terbium(III) nitride [Fm-3m] | r2SCANh | effective isotropic shear modulus μ: 132 GPa | aggregate Young's modulus: 315 GPa | Poisson's ratio of a randomly oriented polycrystal: 0.198 | single-crystal elastic constant C11: 354 GPa | single-crystal elastic constant C12: 83.7 GPa | single-crystal elastic constant C13: 83.7 GPa
Na2MnGe2Se6 [I4/mcm] | RPBE | average volume per atom: 30.1 Å³/atom [expt.: volume = 26.19 Å³/atom (153 K, diffraction)]
Sr5Nb4O15 [P-3c1] | B3LYP | unit-cell parameter a: 5.706 Å | unit cell dimension c: 23.268 Å [expt.: a = 5.655 Å (powder X-ray diffraction)]
iridium | vdW-DF2 | single-crystal elastic constant C33: 443 GPa | single-crystal elastic constant C44: 188 GPa | single-crystal elastic constant C66: 188 GPa [expt.: C44 = 256 GPa (single crystal, 300 K)]
CoTiO3 [R-3] | r2SCAN+U (remark: in its own antiferromagnetic order) | net spin moment: 0.00 Bohr magnetons per atom
URu2Si2 [I4/mmm] | DFT (r2SCAN) | net spin moment: 0.47 Bohr magnetons per atom
η-TiNi3 [P63/mmc] | B3LYP | unit-cell parameter a: 5.100 Å | unit cell dimension c: 8.349 Å [expt.: a = 5.11, c = 8.3 Å (η, hexagonal)]
GdFeO3 [Pnma] | PBE+D3 (remark: without LO-TO splitting) | highest Γ-point phonon frequency: 557 cm⁻¹ [expt.: highest zone-centre phonon = 640.5 cm⁻¹ (powder, 80 K, Raman)]
rock-salt titanium(IV) carbide | DFT (r2SCAN) | effective isotropic shear modulus μ: 193 GPa | aggregate Young's modulus: 466 GPa | Poisson's ratio of a randomly oriented polycrystal: 0.206 | single-crystal elastic constant C11: 530 GPa | single-crystal elastic constant C12: 130 GPa | single-crystal elastic constant C13: 130 GPa [expt.: shear modulus = 186 GPa (single crystal, 298 K, carbon-deficient, C/Ti 0.91), Young's modulus = 430 GPa (whisker), Poisson's ratio = 0.19 (bulk value), C11 = 500 GPa (NaCl structure), C12 = 113 GPa]
rock-salt silver monobromide | BEEF-vdW | zone-center TO phonon frequency: 66.0 cm⁻¹ [expt.: zone-centre TO phonon = 79.6 cm⁻¹ (rock-salt)]
rock-salt magnesium monosulfide [Fm-3m] | vdW-DF-cx | heat of formation: -1.56 eV/atom [expt.: formation enthalpy = -345.6 kJ/mol (cubic, 298 K)]
zirconium silicon sulfide [P4/nmm] | r2SCANh | single-crystal elastic constant C33: 224 GPa | single-crystal elastic constant C44: 94.3 GPa | single-crystal elastic constant C66: 133 GPa